Simulation summary

| Compound | Symmetry | Theory | Result | experiment |
|---|---|---|---|---|
| rhodochrosite (MnCO3) | R-3c | r2SCAN | maximum local magnetic moment 4.26 Bohr magnetons; magnetization 0.00 T; energy by which FM order is favored over the best competing order -20 meV per magnetic atom | ordered moment 5 μB (calcite, for Mn) |
| orthorhombic BaCo3O4 | Pmm2 | r²SCAN+U | maximum local magnetic moment 2.58 Bohr magnetons; magnetization 0.00 T; energy by which FM order is favored over the best competing order -47.7 meV per magnetic atom | - |
| monoclinic Ga3Sc5 | C2/m | r2SCAN | maximum local magnetic moment 0.05 Bohr magnetons; magnetization 0.02 T; absolute DOS spin polarization at EF 13 % | - |
| monoclinic CoO5PZn | C2/c | r²SCAN+U | maximum local magnetic moment 2.95 Bohr magnetons; magnetization 0.00 T; energy by which FM order is favored over the best competing order -137 meV per magnetic atom | - |
| orthorhombic BFeMo | Pnma | r2SCAN | maximum local magnetic moment 2.16 Bohr magnetons; magnetization 0.00 T; absolute DOS spin polarization at EF 0.0 %; energy by which FM order is favored over the best competing order -55.1 meV per magnetic atom | - |
| cubic CsF6Mn2 | Fd-3m | r2SCAN | maximum local magnetic moment 3.81 Bohr magnetons; magnetization 0.71 T; absolute DOS spin polarization at EF 100 %; energy by which FM order is favored over the best competing order 32 meV per magnetic atom | - |
| tetragonal FeIr4Mn2Zr | I4/mmm | r2SCAN | maximum local magnetic moment 3.85 Bohr magnetons; magnetization 0.43 T; absolute DOS spin polarization at EF 31 %; energy by which FM order is favored over the best competing order -20.2 meV per magnetic atom | - |
| rhombohedral Bi3Fe4LaO12 | R3c | r²SCAN+U | maximum local magnetic moment 3.93 Bohr magnetons; magnetization 0.00 T; energy by which FM order is favored over the best competing order -222 meV per magnetic atom | - |
| cubic CuNi2O4 | Fd-3m | r2SCAN | maximum local magnetic moment 0.82 Bohr magnetons; magnetization 0.17 T; absolute DOS spin polarization at EF 100 % | - |
| tetragonal CrMn3O4 | P-42m | r²SCAN+U | maximum local magnetic moment 4.05 Bohr magnetons; magnetization 0.12 T; energy by which FM order is favored over the best competing order -155.4 meV per magnetic atom | - |
| orthorhombic Mn2O3Sr | Immm | r²SCAN+U | maximum local magnetic moment 3.99 Bohr magnetons; magnetization 0.00 T; energy by which FM order is favored over the best competing order -107 meV per magnetic atom | - |
| BiGaIrO6 | P312 | r2SCAN | maximum local magnetic moment 0.99 Bohr magnetons; magnetization 0.00 T; energy by which FM order is favored over the best competing order -90.5 meV per magnetic atom | - |
| RbCuCoS2 | I-4m2 | r2SCAN | maximum local magnetic moment 2.17 Bohr magnetons; magnetization 0.00 T; energy by which FM order is favored over the best competing order -96 meV per magnetic atom | - |
| hexagonal AgAl3Zr2 | P63/mmc | r2SCAN | maximum local magnetic moment 0.44 Bohr magnetons; magnetization 0.15 T; absolute DOS spin polarization at EF 22 %; energy by which FM order is favored over the best competing order 11 meV per magnetic atom | - |
| monoclinic CaIrMnO6 | P21 | r²SCAN+rVV10 | maximum local magnetic moment 2.33 Bohr magnetons; magnetization 0.00 T; absolute DOS spin polarization at EF 0.0 % | - |
| RbFeO2 | Pna21 | r2SCAN | maximum local magnetic moment 3.48 Bohr magnetons; magnetization 0.00 T; energy by which FM order is favored over the best competing order -476 meV per magnetic atom | RbFeO2 (Pbca): ordered moment 3.925 μB (for Fe, neutron powder diffraction) |
| triclinic FeLaO6Re | P1 | r2SCAN | maximum local magnetic moment 3.73 Bohr magnetons; magnetization 0.41 T; absolute DOS spin polarization at EF 100 %; energy by which FM order is favored over the best competing order 120 meV per magnetic atom | - |
| tetragonal Al8Fe4V | I4/mmm | r2SCAN | maximum local magnetic moment 2.39 Bohr magnetons; magnetization 0.30 T; absolute DOS spin polarization at EF 29 %; energy by which FM order is favored over the best competing order -101 meV per magnetic atom | - |
| rhombohedral O6ReRu | R-3 | r2SCAN | maximum local magnetic moment 0.99 Bohr magnetons; magnetization 0.00 T; absolute DOS spin polarization at EF 0.0 %; energy by which FM order is favored over the best competing order -132 meV per magnetic atom | - |
| VOF2 | P3121 | PBE | maximum local magnetic moment 0.76 Bohr magnetons; magnetization 0.00 T; energy by which FM order is favored over the best competing order -19 meV per magnetic atom | - |
| monoclinic As2Cs3V | C2/c | r²SCAN+rVV10 | maximum local magnetic moment 1.69 Bohr magnetons; magnetization 0.10 T; absolute DOS spin polarization at EF 78 %; energy by which FM order is favored over the best competing order 8 meV per magnetic atom | - |
| tetragonal Cs2F6Fe | I4/mmm | r2SCAN | maximum local magnetic moment 3.11 Bohr magnetons; magnetization 0.26 T; energy by which FM order is favored over the best competing order 0.0 meV per magnetic atom | - |
| Cs2Mn4S5 | C2/m | PBE | maximum local magnetic moment 3.50 Bohr magnetons; magnetization 0.00 T | - |
| hexagonal MnCuAs (copper manganese arsenide) | P-62m | PBE | maximum local magnetic moment 3.67 Bohr magnetons; magnetization 0.00 T; absolute DOS spin polarization at EF 0.0 %; energy by which FM order is favored over the best competing order -177 meV per magnetic atom | MnCuAs (Pnma): ordered moment 4.3 μB (for Mn, give or take 0.2, at 6 K, by neutron diffraction, on a single crystal of Cu₀.₉₈Mn₀.₉₆As) |